{"formula": "SrLa2ZnO5", "sg": "I4/mcm", "xc": "r²SCAN", "computed bandgap energy [eV]": 3.7}
{"formula": "NaMgN", "sg": "P4/nmm", "xc": "r²SCAN", "computed bandgap energy [eV]": 1.4}
{"formula": "NiSn2", "sg": "Cmce", "xc": "r²SCAN", "computed bandgap energy [eV]": 0.0}
{"formula": "Rb4La4Ta6ReSbO28", "sg": "P1", "xc": "r²SCANh", "computed bandgap energy [eV]": 1.2}
{"formula": "CoGeTeO6", "sg": "P4_2nm", "xc": "r²SCAN", "computed bandgap energy [eV]": 0.0}
{"formula": "MgBe4TeSe4", "sg": "P21", "xc": "HSE", "computed bandgap energy [eV]": 3.9}
{"formula": "Be5Ge2Si3N10", "sg": "I-4", "xc": "r²SCAN", "computed bandgap energy [eV]": 4.1}
{"formula": "Cs4Ta3VN8", "sg": "P-4", "xc": "HSE", "computed bandgap energy [eV]": 2.4}
{"formula": "TiV2MoO10", "sg": "P21", "xc": "HSE", "computed bandgap energy [eV]": 3.2}
{"formula": "AgCd11Zn4Te15F", "sg": "Cm", "xc": "HSEsol", "computed bandgap energy [eV]": 1.4}
{"formula": "LaGd5Al6O18", "sg": "P321", "xc": "HSE", "computed bandgap energy [eV]": 6.3}
{"formula": "Cd2(C4H3O2N2)2(C2O4)·2H2O", "sg": "P2_1/c", "xc": "r²SCAN+rVV10", "computed bandgap energy [eV]": 3.5}
{"formula": "Ca2Sb2O5", "sg": "P21/m", "xc": "HSE", "computed bandgap energy [eV]": 3.4}
{"formula": "GaAl3P4", "sg": "Pmn21", "xc": "HSE", "computed bandgap energy [eV]": 2.3}
{"formula": "CaO", "sg": "P63/mmc", "xc": "HSE", "computed bandgap energy [eV]": 5.4, "experimental value": "CaO (Fm-3m): optical gap = 6.9 eV (at an unstated temperature)"}
{"formula": "LiH2AsO4", "sg": "Pna2_1", "xc": "HSE", "computed bandgap energy [eV]": 6.3}